The (110) surface plane of Al5Pt4Rh [P4/m] (14.3 Å film) was studied in DFT (PBEsol), where its DOS near E_F (about ±0.2 eV) equals 0.420 states/eV per atom.

Within HSE06+D3(BJ), a 2D sheet of GaInSe3 [P21/m] (4 layers) is found to have a calculated direct gap E_g,dir of 1.808 eV.

Within GAM, a neutral Sn vacancy (site 1 of 3) in AuCu4Sn3 [Pmm2] (32-atom cell) is found to have a DOS near E_F (about ±0.4 eV) of 0.416 states/eV per atom.

A neutral carbon monovacancy (site 4 of 4) in Al2C4Ti3W3 [P3m1] (48-atom cell, from the pure elements) was studied in HSE06 hybrid DFT (remark: doubtful: it includes the strain energy of another functional's geometry), where its formation enthalpy equals 2.40 eV.

Within HSE06 hybrid DFT, Ga substituting for Ge in YTaGe [P4/nmm] (1 in 8) is found to have a DOS near E_F (about ±0.4 eV) of 0.606 states/eV per atom.

Substitutional tantalum on the hafnium site in HfN3Y2 [P-3m1] (1 in 4) was studied in HSE06 hybrid DFT, where its energy of substitution equals 1.85 eV.

Within DFT (PBEsol), a neutral gallium-on-calcium antisite defect in Ca2Cu3Ga4In [P-4m2] (30-atom cell, from the pure elements) is found to have a formation enthalpy of 1.87 eV.

Within r²SCAN+rVV10, substitutional manganese on the niobium site (5-fold site) in gamma-N3Nb4 (1 in 20) is found to have a DOS near E_F (about ±0.4 eV) of 0.389 states/eV per atom, a DOS spin polarization near E_F of 1.33 %, a net spin magnetization integrated over the cell of 3.765 μ_B and a maximum site-projected spin moment of 3.863 μ_B.

AgCu2Ni [I4/mmm] was studied in TM (remark: doubtful: it includes the strain energy of another functional's geometry), where its heat of formation equals 0.14 eV per atom.

Within r2SCAN meta-GGA, the (100) surface plane of Cd3Hg2S3Se2 [C2] (14.1 Å film) is found to have a conduction band minimum below the vacuum level of 5.01 eV.

Within r2SCAN meta-GGA, Cd2HgSSe2 [P3m1] is found to have a lattice parameter along the a axis of 4.288 Å and a c lattice constant of 10.51 Å.

Experiment gives undoped Bi2CuO4 (JCPDS 84-1969 phase, P4/ncc) a band gap of 1.72 eV (powder, UV-vis diffuse reflectance). Within PBE0, substitutional silicon on the copper site in copper bismuthate [P4/ncc] (1 in 4) (remark: not the ground state; doubtful) is found to have a calculated widest band gap in the vicinity of the Fermi level of 2.040 eV.

A (10-10) slab of IrLa2 (about 11 Å thick, with Lu for the outermost La) was studied in LDA (VWN), where its DOS near E_F (about ±0.2 eV) equals 0.723 states/eV per atom.

CCoLa2Mg [P4/mmm] was studied in vdW-DF3-opt2, where its DOS near E_F (about ±0.4 eV) equals 0.692 states/eV per atom.

A neutral cobalt monovacancy (6-fold site) in Co7Ge6Zr4 [Im-3m] (34-atom cell) was studied in r2SCAN meta-GGA, where its average displacement of first-nearest-neighbor atoms away from the defect site equals 0.015 Å and its largest displacement magnitude among host-lattice atoms equals 0.015 Å.

B substituting for Ge (4-fold site) in Ti4Pt3NiGe4 [P-4m2] (12.5% B) was studied in r²SCAN+rVV10, where its calculated widest band gap in the vicinity of the Fermi level equals 0.712 eV and its calculated HOMO-LUMO gap equals 0.000 eV.

Within MACE-MPA-0 (machine-learned potential), a neutral Pt vacancy (4-fold site) in Ca2Pt3NiSi4 [P-4m2] (30-atom cell, from the pure elements) is found to have a formation enthalpy of 2.43 eV.

The (11-20) surface plane of H6MnNaRb2 [P-3m1] (5.9 Å film) was studied in DFT (PBEsol), where its E_vac − E_VBM equals 1.86 eV.

Within MACE-MPA-0 (machine-learned potential), CoNi5Ti6 [C2/m] is found to have a shear modulus (VRH average) of 36.47 GPa, an E_VRH of 101.0 GPa, a maximum phonon frequency at Γ (simulation cell) of 280.1 1/cm, a Poisson's ratio (Hill) of 0.385, a speed of sound (longitudinal, polycrystalline) of 5.532 km s⁻¹ and an isotropic aggregate V_S of 2.389 km s⁻¹.

Within rMS-RPBEl, RhSc2Zn [P4/mmm] is found to have a calculated band gap of 0.00 eV.

Within r2SCAN meta-GGA, a neutral palladium-on-titanium antisite defect in IrPdTi6 [Pm-3] (32-atom cell) is found to have a DOS near E_F (about ±0.4 eV) of 1.178 states/eV per atom.

Within DFT (PBEsol), the (100) surface plane of BaCoO8Te2 [C2/m] (12.7 Å film) is found to have an E_vac − E_VBM of 5.08 eV.

A neutral barium monovacancy in BaH6IrNa [F-43m] (72-atom cell) was studied in r2SCAN meta-GGA, where its average displacement of first-nearest-neighbor atoms away from the defect site equals -0.071 Å and its largest displacement magnitude among host-lattice atoms equals 0.287 Å.

HgMg2Se5Zn2 [I-4m2] was studied in DFT (PBEsol), where its hole conductivity effective mass (directional harmonic mean) equals 0.297 m_e, its shear modulus (VRH average) equals 18.89 GPa, its E_VRH equals 50.81 GPa, its elastic stiffness coefficient c11 equals 86.06 GPa and its elastic stiffness coefficient c12 equals 29.86 GPa.

Within r²SCAN+D3(BJ), a 2D sheet of S4Se2SnW2 [Cm] (2 layers) is found to have a calculated direct gap E_g,dir of 0.634 eV.

Substitutional aluminum on the gallium site in Ca2GaPt2 [P-1] (1 in 6) was studied in DFT (PBEsol), where its DOS near E_F (about ±0.4 eV) equals 0.363 states/eV per atom.

The (110) surface plane of Ga5Mg [C2/m] (11.0 Å film) was studied in HSE06 hybrid DFT, where its work function φ equals 4.23 eV.

The (100) surface plane of Ba4BiOSb [I4mm] (10.4 Å film) was studied in r²SCAN+D4, where its E_surf equals 0.61 J m⁻².

When AgAlS2 (P3m1) is measured, the volume is 18.14 Å³/atom (diffraction). silver aluminum disulfide [Pna21] was studied in HSE06 hybrid DFT, where its atomic volume equals 21.5 A^3/atom.

Within r2SCAN meta-GGA, the (10-11) surface plane of α-rhombohedral boron (8.0 Å film) is found to have an E_surf of 2.45 J m⁻².

Within HSE06 hybrid DFT, the (110) surface of Tl2Se5 [C2/m] (12.3 Å film) is found to have an average nearest-neighbor distance ⟨d_NN⟩ of 2.579 Å, a height difference between the highest and lowest nuclei in the film of 10.56 Å and a minimum distance between any two atoms of 2.351 Å.

Within HSE12s, a neutral yttrium monovacancy in Cl6Li2RbY [R-3] (40-atom cell) is found to have a calculated widest band gap in the vicinity of the Fermi level of 4.923 eV, a calculated HOMO-LUMO gap of 0.795 eV, a net spin magnetization integrated over the cell of 3 μ_B and a maximum site-projected spin moment of 0.432 μ_B.